Relaxed structures from a DFT study of La on Hf's site in HfO2 (Pca21)

They can include metastable forms and reference structures, such as a clean host or a free molecule. Learned potentials proposed many of the starting structures, and made any amorphous part.

A periodic cell (Hf31LaO64, charge +1), relaxed in r2SCAN with forces of up to 0.37 eV/Å left:
96
Lattice="10.4923 0 0 5.2462 -10.0601 0 5.2462 0 -10.1175" pbc="T T T"
Hf 15.915 -8.896 -10.084
Hf 13.333 -6.204 -10.084
Hf 10.651 -3.874 -10.082
Hf 15.846 -3.817 -10.068
Hf 8.012 -1.166 -10.093
Hf 13.225 -1.216 -10.087
La 10.522 -8.729 -10.021
Hf 18.333 -6.105 -10.002
O 14.548 -9.87 -8.85
O 11.891 -5.236 -8.847
O 17.091 -5.176 -8.778
O 14.524 -4.857 -8.825
O 9.217 -4.826 -8.845
O 6.677 -0.202 -8.767
O 11.869 -0.189 -8.834
O 19.63 -10.006 -8.724
O 8.725 -7.283 -8.482
O 16.55 -7.82 -8.34
O 13.886 -7.234 -8.305
O 11.193 -2.87 -8.32
O 5.937 -2.844 -8.258
O 13.828 -2.261 -8.308
O 8.578 -2.158 -8.276
O 11.305 -7.782 -8.028
Hf 18.201 -8.917 -7.573
Hf 12.936 -3.868 -7.558
Hf 10.313 -1.191 -7.592
Hf 12.947 -8.881 -7.535
Hf 15.55 -6.201 -7.542
Hf 10.307 -6.139 -7.516
Hf 7.685 -3.801 -7.542
Hf 5.059 -1.177 -7.528
O 14.345 -9.873 -6.321
O 6.457 -5.196 -6.304
O 11.681 -5.188 -6.283
O 9.064 -4.815 -6.303
O 14.327 -4.83 -6.315
O 6.45 -0.184 -6.268
O 11.712 -0.192 -6.349
O 9.07 -9.837 -6.246
O 7.127 -7.862 -5.764
O 9.76 -7.182 -5.763
O 15.024 -7.194 -5.77
O 7.15 -2.823 -5.762
O 12.397 -2.835 -5.756
O 9.784 -2.153 -5.769
O 12.44 -7.915 -5.668
O 4.511 -2.141 -5.744
Hf 15.878 -8.939 -5.152
Hf 13.237 -6.176 -5.056
Hf 5.413 -3.805 -5.088
Hf 10.666 -8.874 -5.018
Hf 8.046 -6.192 -5.043
Hf 10.649 -3.817 -5.012
Hf 8.035 -1.153 -5.027
Hf 13.27 -1.158 -5.001
O 14.546 -9.83 -3.811
O 6.623 -5.191 -3.813
O 11.866 -5.182 -3.759
O 9.252 -4.833 -3.78
O 14.458 -4.677 -3.809
O 6.682 -0.179 -3.754
O 11.892 -0.077 -3.813
O 9.313 -9.878 -3.741
O 5.95 -7.777 -3.29
O 8.558 -7.218 -3.262
O 13.766 -7.073 -3.321
O 8.588 -2.191 -3.27
O 11.193 -7.877 -3.204
O 5.943 -2.855 -3.249
O 11.202 -2.824 -3.214
O 3.285 -2.121 -3.185
Hf 5.033 -5.976 -2.68
Hf 12.998 -8.831 -2.561
Hf 7.791 -8.941 -2.462
Hf 10.306 -6.193 -2.519
Hf 7.695 -3.836 -2.526
Hf 12.888 -3.81 -2.483
Hf 5.097 -1.174 -2.49
Hf 10.308 -1.129 -2.486
O 15.579 -8.022 -2.112
O 14.169 -10.056 -1.323
O 6.368 -5.252 -1.264
O 9.03 -4.845 -1.253
O 1.32 -0.312 -1.304
O 9.113 -9.882 -1.222
O 11.634 -5.181 -1.224
O 3.805 -5.101 -1.235
O 6.409 -0.145 -1.23
O 7.334 -7.842 -0.763
O 12.654 -7.86 -0.737
O 9.898 -7.178 -0.697
O 7.126 -2.88 -0.736
O 4.502 -2.242 -0.73
O 9.778 -2.181 -0.705
O 1.94 -2.929 -0.622

A periodic cell (Hf31LaO64, charge +1), relaxed in r2SCAN with forces of up to 0.38 eV/Å left:
96
Lattice="10.4923 0 0 5.2462 -10.0601 0 5.2462 0 -10.1175" pbc="T T T"
La 10.521 -8.813 -10.089
Hf 16.002 -3.966 -10.071
Hf 15.884 -8.783 -10.004
Hf 8.042 -1.321 -9.987
Hf 13.136 -1.13 -10.026
O 14.568 -9.925 -8.869
O 17.152 -5.25 -8.851
O 11.937 -5.224 -8.878
O 14.564 -4.895 -8.865
O 9.291 -4.835 -8.884
O 11.874 -0.166 -8.78
O 19.634 -10.013 -8.719
O 6.735 -0.245 -8.747
O 8.674 -7.268 -8.402
O 13.91 -7.275 -8.414
O 13.894 -2.3 -8.427
O 5.998 -2.87 -8.316
O 11.246 -2.839 -8.336
O 16.5 -7.869 -8.249
O 8.644 -2.21 -8.2
O 11.305 -7.826 -8.079
Hf 12.975 -8.894 -7.569
Hf 10.341 -6.173 -7.569
Hf 15.564 -6.199 -7.566
Hf 7.702 -3.874 -7.576
Hf 12.961 -3.872 -7.599
Hf 5.078 -1.212 -7.556
Hf 18.226 -8.874 -7.532
Hf 10.351 -1.176 -7.542
O 9.091 -9.865 -6.26
O 14.343 -9.876 -6.341
O 6.472 -5.212 -6.337
O 11.721 -5.214 -6.325
O 14.335 -4.85 -6.346
O 9.104 -4.808 -6.343
O 6.445 -0.2 -6.284
O 11.717 -0.17 -6.253
O 9.782 -7.176 -5.787
O 15.028 -7.195 -5.792
O 7.146 -2.851 -5.79
O 12.406 -2.826 -5.812
O 4.503 -2.177 -5.789
O 7.18 -7.867 -5.739
O 12.457 -7.931 -5.697
O 9.8 -2.124 -5.696
Hf 10.666 -8.872 -5.059
Hf 15.9 -8.849 -5.05
Hf 8.056 -6.153 -5.089
Hf 13.273 -6.209 -5.052
Hf 5.41 -3.839 -5.064
Hf 10.68 -3.836 -5.069
Hf 7.98 -1.137 -5.088
Hf 13.275 -1.158 -5.015
O 14.466 -9.807 -3.857
O 9.282 -9.831 -3.767
O 6.651 -5.194 -3.835
O 11.895 -5.201 -3.81
O 9.27 -4.798 -3.823
O 14.499 -4.818 -3.845
O 6.628 -0.199 -3.75
O 11.867 -0.178 -3.666
O 11.178 -7.853 -3.261
O 13.805 -7.179 -3.253
O 8.613 -7.121 -3.31
O 3.31 -2.178 -3.262
O 8.536 -2.189 -3.305
O 5.942 -7.87 -3.247
O 11.188 -2.87 -3.249
O 5.916 -2.85 -3.239
Hf 10.195 -1.187 -2.748
Hf 7.762 -8.749 -2.612
Hf 5.064 -6.133 -2.59
Hf 10.35 -6.145 -2.579
Hf 7.679 -3.86 -2.561
Hf 12.867 -8.855 -2.52
Hf 12.961 -3.852 -2.539
Hf 5.004 -1.169 -2.477
O 8.845 -0.033 -1.374
O 8.679 -10.058 -1.309
O 11.752 -5.28 -1.285
O 6.516 -5.188 -1.302
O 3.902 -4.716 -1.33
O 9.16 -4.745 -1.272
O 6.232 -0.077 -1.205
O 11.265 -0.99 -0.983
O 7.266 -7.836 -0.855
O 4.493 -6.963 -0.856
O 9.815 -7.192 -0.803
O 7.246 -2.815 -0.768
O 12.462 -7.902 -0.659
O 4.589 -2.161 -0.655
O 10.162 -1.988 -0.676
O 2.041 -3.062 -0.601
Hf 8.081 -6.186 -0.041
Hf 13.325 -6.147 -0.049
Hf 5.448 -3.869 -0.017

A periodic cell (Hf63LaO128, charge +1), relaxed in r2SCAN with forces of up to 0.11 eV/Å left:
192
Lattice="0 10.0601 10.1175 0 10.0601 -10.1175 -10.4923 10.0601 0" pbc="T T T"
O -6.462 15.269 -8.851
O -3.891 14.951 -8.794
O -9.054 19.91 -8.778
O -1.341 10.109 -8.749
O -1.757 12.823 -8.507
O -7.145 17.928 -8.311
Hf -0.167 8.859 -7.562
Hf -2.793 11.197 -7.596
Hf -5.432 13.919 -7.57
Hf -8.035 16.255 -7.603
O -1.411 10.269 -6.289
O -4.052 14.916 -6.309
O -6.659 15.275 -6.33
O -9.278 19.923 -6.287
O -0.713 7.907 -5.763
O -3.335 12.257 -5.824
O -5.959 12.904 -5.801
O -0.719 12.937 -5.756
O -8.568 17.271 -5.789
O -3.339 17.277 -5.769
O -5.958 17.948 -5.771
O -8.519 22.255 -5.647
Hf -5.061 11.236 -5.059
Hf -7.68 13.909 -5.079
Hf -10.298 16.298 -5.126
Hf -2.454 8.89 -5.046
Hf -2.464 13.918 -5.036
Hf -5.09 16.273 -5.042
Hf -7.697 18.955 -5.044
Hf -10.313 21.299 -5.046
O -1.272 5.367 -3.847
O -3.829 9.883 -3.807
O -6.431 10.244 -3.792
O -1.2 10.246 -3.782
O -9.102 14.909 -3.842
O -3.841 14.909 -3.792
O -6.475 15.273 -3.8
O -1.206 15.273 -3.797
O -9.081 19.92 -3.776
O -3.801 19.944 -3.798
O -6.446 20.307 -3.786
O -9.076 24.971 -3.782
O -4.531 12.237 -3.264
O -7.174 12.894 -3.289
O -9.792 17.247 -3.265
O -4.542 17.274 -3.252
O -1.896 17.921 -3.297
O -1.951 7.913 -3.22
O -1.926 12.915 -3.246
O -7.168 17.946 -3.238
O -9.795 22.283 -3.218
O -7.155 22.99 -3.21
Hf -0.211 4.075 -2.709
Hf -2.842 6.222 -2.526
Hf -5.403 8.893 -2.531
Hf -0.174 8.876 -2.533
Hf -7.952 11.18 -2.49
Hf -2.777 11.226 -2.521
Hf -5.416 13.911 -2.531
Hf -0.171 13.914 -2.523
Hf -8.042 16.281 -2.532
Hf -2.791 16.26 -2.539
Hf -5.405 18.962 -2.517
Hf -8.047 21.292 -2.528
O -1.441 4.94 -1.258
O -4.013 9.85 -1.271
O -1.4 10.221 -1.265
O -6.595 10.264 -1.261
O -9.36 14.881 -1.291
O -4.04 14.894 -1.277
O -6.675 15.276 -1.275
O -1.42 15.265 -1.277
O -9.292 19.911 -1.26
O -4.088 19.991 -1.27
O -1.563 20.113 -1.335
O -6.682 20.303 -1.262
O -9.286 24.949 -1.267
O -0.733 7.804 -0.753
O -8.422 12.288 -0.788
O -3.095 22.326 -0.762
O -3.322 7.166 -0.698
O -5.957 7.903 -0.738
O -3.303 12.207 -0.719
O -5.882 12.941 -0.716
O -0.697 12.906 -0.721
O -8.577 17.24 -0.719
O -3.348 17.247 -0.75
O -5.954 17.943 -0.719
O -0.694 17.913 -0.709
O -8.555 22.277 -0.706
O -5.893 22.977 -0.711
O -8.548 27.28 -0.67
Hf -5.131 6.248 0.015
Hf -7.717 8.898 0.012
Hf -2.45 8.882 -0.009
Hf -5.053 11.232 0.007
Hf -7.647 13.916 0.012
Hf -2.446 13.908 -0.006
Hf -10.309 16.248 0.029
Hf -5.076 16.251 -0.008
Hf -7.698 18.938 -0.009
Hf -2.491 18.89 0.025
Hf -10.313 21.288 -0.002
Hf -5.077 21.279 0.001
Hf -7.69 23.967 -0.004
Hf -10.318 26.305 0.011
Hf -2.647 3.95 0.111
La -10.451 11.383 0.086
O -1.196 10.227 1.243
O -1.202 15.239 1.244
O -1.264 5.226 1.255
O -3.821 9.868 1.253
O -6.445 10.244 1.267
O -9.083 14.885 1.257
O -3.834 14.89 1.253
O -6.445 15.289 1.273
O -9.066 19.92 1.254
O -3.876 19.93 1.262
O -6.449 20.321 1.258
O -9.064 24.933 1.256
O -4.444 22.371 1.729
O -4.543 7.228 1.813
O -1.914 7.892 1.806
O -4.528 12.226 1.808
O -7.125 12.908 1.804
O -1.91 12.901 1.8
O -9.783 17.24 1.8
O -4.537 17.268 1.788
O -7.17 17.95 1.814
O -1.897 17.856 1.807
O -9.78 22.268 1.822
O -7.142 22.961 1.812
O -9.788 27.292 1.837
O -9.684 12.317 2.105
Hf -5.424 8.898 2.541
Hf -0.167 8.868 2.503
Hf -2.8 11.231 2.513
Hf -5.418 13.904 2.532
Hf -0.165 13.907 2.518
Hf -2.801 16.242 2.525
Hf -8.026 16.259 2.544
Hf -5.426 18.935 2.529
Hf -8.035 21.283 2.523
Hf -0.176 3.912 2.606
Hf -2.811 6.258 2.574
Hf -8.016 11.234 2.59
O -1.434 5.226 3.802
O -4.027 9.871 3.79
O -6.638 10.244 3.816
O -1.4 10.243 3.763
O -9.275 14.92 3.815
O -4.052 14.908 3.789
O -6.658 15.275 3.797
O -1.397 15.284 3.764
O -9.277 19.908 3.755
O -4.032 19.944 3.777
O -6.663 20.311 3.795
O -9.27 24.956 3.771
O -0.702 7.884 4.312
O -3.337 12.233 4.307
O -0.707 12.92 4.32
O -8.568 17.275 4.338
O -3.334 17.267 4.339
O -5.951 17.957 4.344
O -5.94 12.92 4.352
O -8.602 22.288 4.362
Hf -10.355 21.233 4.94
Hf -2.487 13.928 5.001
Hf -2.443 8.885 5.065
Hf -5.061 11.232 5.071
Hf -7.689 13.919 5.094
Hf -10.314 16.288 5.092
Hf -5.084 16.264 5.054
Hf -7.699 18.953 5.074
O -1.183 10.272 6.287
O -3.858 14.917 6.319
O -6.458 15.291 6.33
O -9.078 20.026 6.282
O -1.969 13.021 6.736
O -9.804 22.383 6.827
O -4.527 12.232 6.877
O -9.771 17.284 6.871
O -4.537 17.263 6.875
O -7.162 17.962 6.875
Hf -2.727 11.276 7.538
Hf -0.172 8.897 7.626
Hf -5.415 13.917 7.583
Hf -8.041 16.272 7.611
O -0.173 12.094 7.995
O -9.158 19.82 8.796
O -4.091 14.93 8.883
O -6.671 15.27 8.856

A periodic cell (Hf31LaO64, charge +1), relaxed in HSE06 with forces of up to 0.18 eV/Å left:
96
Lattice="10.4923 0 0 5.2462 -10.0601 0 5.2462 0 -10.1175" pbc="T T T"
Hf 15.914 -8.892 -10.088
Hf 13.328 -6.206 -10.086
Hf 10.646 -3.873 -10.084
Hf 15.843 -3.818 -10.069
Hf 8.01 -1.164 -10.094
Hf 13.224 -1.216 -10.09
La 10.531 -8.739 -10.027
Hf 18.322 -6.104 -10.002
O 14.539 -9.865 -8.85
O 11.88 -5.239 -8.846
O 17.082 -5.178 -8.778
O 14.512 -4.854 -8.822
O 9.209 -4.828 -8.841
O 6.664 -0.206 -8.771
O 11.861 -0.187 -8.834
O 19.624 -10.003 -8.731
O 8.738 -7.285 -8.495
O 16.554 -7.821 -8.342
O 13.883 -7.226 -8.298
O 5.933 -2.852 -8.255
O 11.19 -2.877 -8.316
O 13.829 -2.254 -8.309
O 8.577 -2.15 -8.273
O 11.3 -7.792 -8.033
Hf 18.205 -8.911 -7.574
Hf 12.938 -3.866 -7.56
Hf 10.317 -1.188 -7.594
Hf 12.948 -8.885 -7.542
Hf 15.553 -6.201 -7.543
Hf 10.312 -6.141 -7.518
Hf 7.687 -3.803 -7.547
Hf 5.062 -1.174 -7.535
O 14.358 -9.869 -6.323
O 9.083 -9.835 -6.252
O 6.468 -5.197 -6.305
O 11.692 -5.19 -6.284
O 9.074 -4.811 -6.303
O 14.335 -4.828 -6.312
O 6.461 -0.187 -6.273
O 11.723 -0.192 -6.347
O 7.13 -7.865 -5.767
O 9.762 -7.177 -5.761
O 15.03 -7.183 -5.758
O 7.154 -2.83 -5.759
O 12.399 -2.84 -5.755
O 9.787 -2.145 -5.766
O 12.445 -7.922 -5.669
O 4.514 -2.135 -5.741
Hf 15.88 -8.936 -5.151
Hf 13.235 -6.178 -5.055
Hf 5.412 -3.806 -5.09
Hf 10.667 -8.875 -5.022
Hf 8.044 -6.189 -5.047
Hf 10.648 -3.819 -5.015
Hf 13.27 -1.155 -5.005
Hf 8.034 -1.15 -5.03
O 14.537 -9.828 -3.812
O 6.617 -5.193 -3.813
O 11.859 -5.184 -3.759
O 9.243 -4.829 -3.781
O 14.449 -4.678 -3.808
O 6.67 -0.183 -3.758
O 11.882 -0.079 -3.811
O 9.303 -9.876 -3.746
O 5.937 -7.792 -3.262
O 8.552 -7.21 -3.258
O 13.763 -7.068 -3.309
O 8.585 -2.183 -3.268
O 11.188 -7.884 -3.2
O 5.939 -2.863 -3.247
O 11.201 -2.83 -3.213
O 3.283 -2.116 -3.185
Hf 5.034 -5.979 -2.679
Hf 12.995 -8.836 -2.563
Hf 7.792 -8.94 -2.46
Hf 10.304 -6.193 -2.523
Hf 7.695 -3.836 -2.527
Hf 12.89 -3.812 -2.481
Hf 5.096 -1.174 -2.495
Hf 10.31 -1.129 -2.488
O 15.593 -8.025 -2.121
O 14.179 -10.048 -1.319
O 6.375 -5.254 -1.262
O 9.038 -4.843 -1.252
O 1.324 -0.307 -1.305
O 9.124 -9.879 -1.223
O 11.638 -5.182 -1.228
O 3.812 -5.098 -1.228
O 6.421 -0.146 -1.233
O 7.332 -7.853 -0.75
O 12.649 -7.868 -0.729
O 9.895 -7.169 -0.693
O 7.125 -2.888 -0.732
O 4.5 -2.236 -0.731
O 9.777 -2.176 -0.707
O 1.941 -2.934 -0.618

A periodic cell (Hf31LaO64, charge +1), relaxed in DD-RSH-CAM:
96
Lattice="10.4923 0 0 5.2462 -10.0601 0 5.2462 0 -10.1175" pbc="T T T"
Hf 15.914 -8.892 -10.079
Hf 13.33 -6.209 -10.076
Hf 10.648 -3.869 -10.074
Hf 15.843 -3.812 -10.059
Hf 8.012 -1.169 -10.088
Hf 13.225 -1.213 -10.082
La 10.537 -8.748 -10.028
Hf 18.32 -6.11 -9.994
O 14.547 -9.874 -8.846
O 11.894 -5.223 -8.844
O 17.091 -5.165 -8.773
O 14.526 -4.868 -8.819
O 9.218 -4.837 -8.839
O 6.676 -0.196 -8.768
O 11.869 -0.177 -8.832
O 19.633 -10.005 -8.726
O 8.745 -7.294 -8.504
O 16.568 -7.806 -8.358
O 13.899 -7.239 -8.31
O 11.203 -2.862 -8.327
O 5.946 -2.836 -8.267
O 13.842 -2.268 -8.326
O 8.588 -2.163 -8.286
O 11.316 -7.778 -8.058
Hf 18.206 -8.909 -7.569
Hf 12.941 -3.86 -7.554
Hf 10.317 -1.19 -7.589
Hf 12.948 -8.878 -7.531
Hf 15.558 -6.204 -7.533
Hf 10.315 -6.148 -7.519
Hf 7.689 -3.798 -7.538
Hf 5.062 -1.174 -7.527
O 14.351 -9.876 -6.316
O 6.459 -5.185 -6.299
O 11.68 -5.18 -6.282
O 9.066 -4.824 -6.3
O 14.325 -4.84 -6.31
O 6.452 -0.176 -6.269
O 11.71 -0.179 -6.346
O 9.072 -9.844 -6.245
O 7.118 -7.856 -5.775
O 9.751 -7.188 -5.778
O 15.02 -7.196 -5.769
O 7.142 -2.817 -5.77
O 12.387 -2.828 -5.767
O 9.775 -2.158 -5.778
O 4.503 -2.148 -5.757
O 12.432 -7.91 -5.68
Hf 15.876 -8.933 -5.139
Hf 5.409 -3.803 -5.084
Hf 10.662 -8.871 -5.016
Hf 8.042 -6.196 -5.041
Hf 13.232 -6.182 -5.049
Hf 10.646 -3.815 -5.007
Hf 8.032 -1.152 -5.021
Hf 13.268 -1.158 -4.998
O 14.541 -9.84 -3.807
O 6.619 -5.191 -3.807
O 11.865 -5.176 -3.756
O 9.249 -4.84 -3.779
O 14.459 -4.691 -3.805
O 6.674 -0.172 -3.756
O 11.892 -0.072 -3.811
O 9.31 -9.886 -3.739
O 8.561 -7.223 -3.27
O 13.772 -7.081 -3.32
O 5.949 -2.852 -3.26
O 8.592 -2.194 -3.276
O 11.195 -7.874 -3.213
O 5.932 -7.796 -3.246
O 11.209 -2.819 -3.222
O 3.292 -2.13 -3.198
Hf 5.035 -5.984 -2.666
Hf 12.993 -8.835 -2.557
Hf 7.794 -8.939 -2.454
Hf 10.305 -6.197 -2.515
Hf 7.694 -3.835 -2.518
Hf 12.891 -3.812 -2.476
Hf 5.096 -1.178 -2.486
Hf 10.306 -1.133 -2.481
O 15.598 -8.022 -2.118
O 14.175 -10.05 -1.315
O 6.364 -5.232 -1.261
O 1.322 -0.304 -1.302
O 9.117 -9.888 -1.218
O 11.628 -5.174 -1.22
O 3.797 -5.109 -1.228
O 9.029 -4.854 -1.248
O 6.413 -0.137 -1.232
O 7.326 -7.841 -0.761
O 12.643 -7.857 -0.741
O 9.89 -7.18 -0.704
O 7.116 -2.87 -0.743
O 4.492 -2.247 -0.742
O 9.768 -2.186 -0.719
O 1.93 -2.923 -0.63
